1. BaCaNi2Ru2Ge4 (C222): PBEsol cell volume per atom 18.2 Å3/atom
2. Mg2SiTe4 (I-42m): r2SCAN+D4 cell volume per atom 34.1 Å3/atom
3. BaIrSiO6 (P312), +1% uniaxial strain parallel to [11-20]: r2SCAN+rVV10 cell volume per atom 13.7 Å3/atom
4. LuTi2Ga4 (I4/mmm), +1.2% uniaxial strain parallel to [001]: HSE06 cell volume per atom 17.4 Å3/atom
5. Cs3KLi2P2 (Pm): PBEsol cell volume per atom 32.3 Å3/atom
6. beta-PbO2 (P42/mnm), +1% biaxial strain parallel to (110): r2SCAN cell volume per atom 14.3 Å3/atom [experiment: unstrained PbO2 (P42/mnm): volume 13.88 Å³/atom (diffraction)]
7. Sc4In2C (I4/mmm): r2SCAN cell volume per atom 21.5 Å3/atom
8. Cu3Sb (P63/mmc): r2SCAN+SOC cell volume per atom 14.6 Å3/atom